DFT results

[DFT (PBEsol)] LaSiGeTaO8 [I-4m2]: formation energy per atom = -2.6 eV/atom
[SevenNet-0 (machine-learned potential)] CdMgZn3O5 [Cm]: formation energy per atom = -1.6 eV/atom
[r2SCAN meta-GGA] cubic PbCl2 [Fm-3m] (remark: doubtful: it includes the strain energy of another functional's geometry): formation energy per atom = -1.4 eV/atom; vs lab value: PbCl2 (Pnma): formation enthalpy -359.5 kJ/mol (at 298 K)
[MACE-MPA-0+D3(BJ) (machine-learned potential)] berlinite (AlPO4): formation energy per atom = -2.8 eV/atom; vs lab value: formation enthalpy -1734 kJ/mol, or -2.995 eV/atom (hexagonal, 298.15 K)
[SevenNet-l3i5+D3(BJ) (machine-learned potential)] rhombohedral La3ScO6 [R3]: formation energy per atom = -3.5 eV/atom
[SevenNet-l3i5 (machine-learned potential)] rutile SnO2 [P42/mnm]: formation energy per atom = -1.6 eV/atom; vs lab value: formation enthalpy -138.8 kcal/mol (rutile)
[DFT (PBEsol)] rhombohedral ordered Zr0.5Hf0.5C [R-3m]: formation energy per atom = -1.0 eV/atom
[DFT (PBEsol)] hexagonal MgTiB4 [P6/mmm] (remark: doubtful: it includes the strain energy of another functional's geometry): formation energy per atom = -0.6 eV/atom
[PET-MAD-S 1.6 (machine-learned potential)] Zr3Ta3Al2C4 [P-3m1]: formation energy per atom = -0.8 eV/atom
[DFT (PBE)] tetragonal Sr4HfZrTi2O12 [I4/mmm]: formation energy per atom = -3.2 eV/atom
[rVV10] orthorhombic PdS2 [Pbca], atomically thin sheet, 1L: formation energy per atom = -0.2 eV/atom
[optB86b-vdW] monoclinic WMoGe2Si2 [C2/m] (remark: doubtful: it includes the strain energy of another functional's geometry): formation energy per atom = -0.2 eV/atom
[r2SCAN meta-GGA] KNaTaNbO6 [Pmmm] (remark: doubtful: it includes the strain energy of another functional's geometry): formation energy per atom = -2.9 eV/atom
[DFT (PBE)] trigonal CaGaGeH [P3m1]: formation energy per atom = -0.4 eV/atom
[PBE+D3(BJ)] BiSbTeSe2, sheet (remark: doubtful: it includes the strain energy of another functional's geometry): formation energy per atom = -0.2 eV/atom
[vdW-DF-C09] monoclinic BaZrAl4Si2Ge2 [P2/m]: formation energy per atom = -0.3 eV/atom
[r2SCAN+D4] wurtzite CdTe [P63mc] (remark: doubtful: it includes the strain energy of another functional's geometry): formation energy per atom = -0.5 eV/atom; vs lab value: CdTe (F-43m): formation enthalpy -92 kJ/mol (298 K)
[DFT (PBE)] orthorhombic BAlN2 [Pmn21] (remark: doubtful: it includes the strain energy of another functional's geometry): formation energy per atom = -1.0 eV/atom
[MACE-MPA-0+D3(BJ) (machine-learned potential)] triclinic InGaAl6As8 [P1]: formation energy per atom = -0.4 eV/atom
[r2SCAN+D3(BJ)] monoclinic BiSb3S2Te4 [Cm] (remark: doubtful: it includes the strain energy of another functional's geometry): formation energy per atom = -0.2 eV/atom
[DFT (PBE)] tetragonal Na3AsSe4 [P-421c]: formation energy per atom = -0.7 eV/atom
[MS2] Pb2ZrTiO6 [Pmm2] (remark: doubtful: it includes the strain energy of another functional's geometry): formation energy per atom = -2.5 eV/atom
[rev-vdW-DF2] orthorhombic PtNiGe2 [Pmn21] (remark: doubtful: it includes the strain energy of another functional's geometry): formation energy per atom = -0.4 eV/atom
[DFT-LDA] 3R-NbSe2 [R3m], sheet, 1 layer (remark: doubtful: it includes the strain energy of another functional's geometry): formation energy per atom = -0.8 eV/atom